* GdIrGe (Pnma, No. 62): r2SCAN density 12.27 g/cm³, energy above competing phases -22 meV/atom, cohesive energy 5.95 eV/atom, states at Fermi level 0.39 per eV per atom
* Li₄SmTl₃ (Ima2, No. 46): r2SCAN density 7.70 g/cm³, energy above competing phases 61 meV/atom, states at Fermi level 0.28 per eV per atom
* cesium ozonide (CsO₃) (P2₁/m, No. 11): r2SCAN volume 20 Å³/atom
* Li₂SiS₃ (Cmc2₁, No. 36): r2SCAN density 1.95 g/cm³, energy above competing phases -10 meV/atom, cohesive energy 3.99 eV/atom; vs observed: density 1.97 g/cm³ (equilibrium orthorhombic, calculated from lattice parameters)
* SrAgSF (P4/nmm, No. 129): r2SCANh formation energy -2.3 eV/atom
* VTcI₆ (P31m, No. 157): r2SCAN+rVV10 calculated least direct gap 0.70 eV
* K3Mn2AuO4 (P4/mmm), double counting: following, kelvin: 600: PBEsol+DMFT at 600 K, paramagnetic gap of the paramagnet by DMFT 0.0 eV, paramagnet's largest lasting local moment along one axis by DMFT 3.9 μB, largest instantaneous local moment along one axis by DMFT 3.98 μB
* Hf₂Ir₂Sn (P4/mbm, No. 127): PBE density 14.99 g/cm³, energy above competing phases 35 meV/atom, cohesive energy 6.89 eV/atom, states at Fermi level 0.17 per eV per atom
* iron(II) molybdate (FeMoO₄) (I4̄m2, No. 119): r2SCAN+U lesser of the donor's d share of the valence edge and the acceptor's d share of the conduction edge 41 %
* K₂NiSe₂ (Immm, No. 71): r2SCAN+rVV10 net magnetic moment 0.0 μB/atom
* KBaFe₂O₄ (I4̄, No. 82): r2SCAN net magnetic moment 0.1 μB/atom
* RbNaNi₂F₆ (P4/mmm, No. 123): r2SCAN+rVV10 formation energy -2.6 eV/atom
* CsCl-type ZrCu: r2SCAN shear modulus 40 GPa, Young's modulus 109 GPa; vs observed: ZrCu (amorphous): shear modulus 28.7 GPa (ultrasonic velocity), Young's modulus 83.5 GPa
* Ba4Zr3S10 (I4/mmm): HSE06 calculated band gap 1.2 eV
* Rb₂CuO₂ (Immm, No. 71): r2SCAN density 3.92 g/cm³, cohesive energy 3.33 eV/atom
* TeSe₂ (P2, No. 3): r2SCAN+D3 density 5.15 g/cm³, energy above competing phases 40 meV/atom
* Ca₅(O₂)₄Cl₂ (C2, No. 5): r2SCAN density 2.87 g/cm³, energy above competing phases 33 meV/atom, cohesive energy 4.63 eV/atom
* SiH₂F₂ (Fmm2, No. 42): r2SCAN+D4 formation energy -1.7 eV/atom
* tantalum dioxyfluoride (TaO₂F) (P4/mmm, No. 123): r2SCAN volume 15 Å³/atom
* LaTiAsH (P4/nmm, No. 129): r2SCAN formation energy -1.1 eV/atom
* SrZn₂N₂ (P3̄m1, No. 164): r2SCAN+rVV10 calculated least direct gap 0.96 eV; vs observed: band gap 1.6 eV (powder)
* V₂F₅ (C2/c, No. 15): r2SCAN+U (remark: the magnetic order is undecided) largest atomic moment 1.90 μB, magnetisation 0.69 T, size of the spin polarisation at Fermi level 100 %, lead of parallel spins over the best other order 2.9 meV per magnetic atom
* Rb₂MgHgF₆ (Fm3̄m, No. 225): PBE0 calculated band gap 5.9 eV
* YPt₂Si₂ (P4/nmm, No. 129): r2SCAN (remark: metallic, and in good metals electrons carry most of the heat) Debye mean of the sound speeds 2.19 km/s, highest sound speed in any direction 5.04 km/s, lowest sound speed in any direction 0.97 km/s, acoustic impedance of a polycrystal 47.8 MRayl, least lattice thermal conductivity at 300 K by Cahill's model 0.66 W/(m K)